Calculated properties

formula; symmetry; case; experiment; functional; remark; result
cubic AlGa₃P₄; P4̄3m; -; -; PET-OMAD-S (machine-learned potential); -; V/N 20.2 Å3/atom
B20 cobalt monosilicide; -; -; bulk modulus = 207 GPa; PET-OMAD-S (machine-learned potential); -; bulk modulus 226 GPa
monoclinic Ca₄VCr₂O₁₀; Cm; -; -; DFT (r2SCAN); -; largest local spin magnetic moment μ_spin 2.370 Bohr magnetons
orthorhombic Ga₄P₃As; Amm2; at a pressure of 3 GPa; -; DFT (r2SCAN); -; "frequency of the lowest Γ-point optical mode (negative values denote imaginary frequencies) 69.79 1/cm; average electronic part of the relative permittivity 9.607; isotropically averaged refractive index n(λ → ∞) 3.100"
monoclinic Ru₄Cu₃Al₃; C2/m; under biaxial strain of +3% in the (001) plane; -; DFT (PBEsol); -; "electronic density of states near the Fermi level (within about 0.2 eV) 0.836 states/eV per atom; strain energy 12.26 meV per atom; average in-plane stress (σ_xx + σ_yy)/2 (tensile > 0) 5.085 GPa"
BaSrZr2O6; P4/mmm; at 4.5 GPa; -; DFT (r2SCAN); -; "lattice parameter a 5.860 Å; cell parameter along the c axis 4.141 Å; crystal density 5.879 g/cm³; average nearest-neighbor distance 2.241 Å; minimum first-shell distance around Ba 2.930 Å; distance from Ba to its farthest first-shell neighbor 2.947 Å"
tetragonal BaFe₂PAs; I4mm; uniaxially strained by +3.6% along [110]; -; DFT (PBEsol); -; "electronic density of states near the Fermi level (within about 0.2 eV) 0.536 states/eV per atom; strain energy 11.24 meV per atom; longitudinal stress in uniaxial tension (+) or compression (−) 5.601 GPa"
tetragonal Hf₂Au; I4/mmm; -; volume = 20.19 Å³/atom (diffraction); revTPSS; -; V/N 19.8 Å3/atom
cubic Sn₃SiGe₄; P4̄3m; -; -; rev-vdW-DF2; -; V/N 28.0 Å3/atom
rhombohedral CaSnNP; R3m; -; -; DFT (PBE); -; electronic density of states near the Fermi level (within about 0.2 eV) 0.101 states/eV per atom
Dy2MnZn2Ge6; Cmcm; -; -; DFT (PBE); -; V/N 18.8 Å3/atom
cubic Gd₄CoGa₁₂; Im3̄m; -; -; PBE+U; -; lattice parameter a 8.647 Å
gamma-TiCu; -; under biaxial strain of +0.75% in the (110) plane; -; PET-OMat-S (machine-learned potential); -; "strain energy 1.133 meV per atom; average in-plane stress (σ_xx + σ_yy)/2 (tensile > 0) 1.684 GPa"
WC-type niobium nitride; P6̄m2; +1% strain along [0001], no Poisson relaxation; -; MACE-MPA-0 (machine-learned potential); without LO-TO splitting; highest phonon wavenumber at q = 0 (without LO–TO splitting) 531 1/cm
orthorhombic In₅Al₂PAs₆; Imm2; under biaxial strain of -1.5% in the (001) plane; -; DFT (PBEsol); doubtful: the gap is so narrow that the bands may be inverted; orientationally averaged effective hole mass (harmonic average) 0.060 m₀
trigonal Ga₄SeS₃; P3m1; -; -; PBEsol+D3(BJ); doubtful: it includes the strain energy of another functional's geometry; formation energy per atom -0.67 eV per atom
monoclinic Li₂Ni₂MnO₆; C2; -; -; DFT (r2SCAN); -; net spin moment 0.45 μB per atom
rhombohedral Sc₆InN₇; R3̄m; -; -; optB88-vdW; -; theoretical direct band gap 1.222 eV
MoZrTaTe6; -; sheet; -; DFT (PBEsol); -; net spin moment 0.00 μB per atom
tetragonal WTiO₄; I4̄m2; under biaxial strain of -1.5% in the (001) plane; -; rSCAN; -; V/N 10.7 Å3/atom
HfSiO4; Cmmm; -; HfSiO4 (amorphous): band gap = 6.0 eV; GW (G₀W₀@PBE); -; theoretical band gap 3.67 eV
zinc oxide; -; at a pressure of 20 GPa; ZnO (P63mc): highest zone-centre phonon = 552 cm⁻¹ (the silent B1 mode, at 10 K, by inelastic neutron scattering, on a single crystal); DFT (PBE); without LO-TO splitting; highest phonon wavenumber at q = 0 (without LO–TO splitting) 600 1/cm
bismuth telluride; -; 2D slab, both in-plane lattice constants changed by -1%; -; DFT (PBEsol); without LO-TO splitting; highest phonon wavenumber at q = 0 (without LO–TO splitting) 151 1/cm
tetragonal CdZnO₂; P4/mmm; at a pressure of 1 GPa; -; r2SCAN+rVV10; -; electronic density of states near the Fermi level (within about 0.2 eV) 0.068 states/eV per atom